DFT results

At the r²SCAN level, Na2ZnSiO4 [Pc] shows a depth of the self-trapped hole's level of 1.75 eV and a hole self-trapping energy of 0.59 eV.

At the r²SCAN level, SrMnSbF [P4/nmm] shows a density of 5.32 g/cm³, an energy above competing phases of -44 meV/atom and a cohesive energy of 4.17 eV/atom.

When ScRu (Pm-3m) is measured, the volume is 16.43 Å³/atom (diffraction). At the PBEsol level, B2 ScRu shows a volume of 15.9 Å³ per atom.

At the derived from HSE06, and from the study of self-trapping (r²SCAN, with the carrier's self-interaction removed), with any spin-orbit correction level, double perovskite La2MgSnO6 shows a calculated band gap, with any spin-orbit shift, less the depth of the self-trapped electron's level of 3.83 eV.

According to r²SCAN, MnMo17N36 [Cm] has a shear modulus of 211 GPa and a Young's modulus of 525 GPa.

In the lab, Mg2V2O7 (P-1) shows a formation enthalpy of -2835.9 kJ/mol (triclinic, 298 K). At the r²SCAN level, triclinic Mg2V2O7 shows a formation energy of -2.77 eV per atom.

According to r²SCAN, the (20-21) surface of Cu7Si [P-6m2] has a surface energy of 1.57 J/m².

According to HSE06, CuMg2GaTe4 [I-42m] has a calculated least direct gap of 1.94 eV.

At the r²SCAN level, the (211) surface of cubic SrMnO3 (remark: on (211), N next to Mn and Sr, H to Mn and O) shows a barrier to splitting adsorbed NH3 in r2SCAN of 0.55 eV and a transition-state energy for splitting NH3 in r2SCAN of -0.251 eV.

At the r²SCAN level, Mg3Pd4Sb [R-3m] shows a density of 7.87 g/cm³, an energy above competing phases of 6 meV/atom, a cohesive energy of 3.68 eV/atom and a states at Fermi level of 0.26 per eV per atom.

According to r²SCAN, Ti2Ni2Ga [P4_2/mnm] has a shear modulus of 60 GPa and a Young's modulus of 161 GPa.

At the r²SCAN+rVV10 level, the (110) surface of Si15AsF64 [P-43m] shows a surface energy of 0.08 J/m².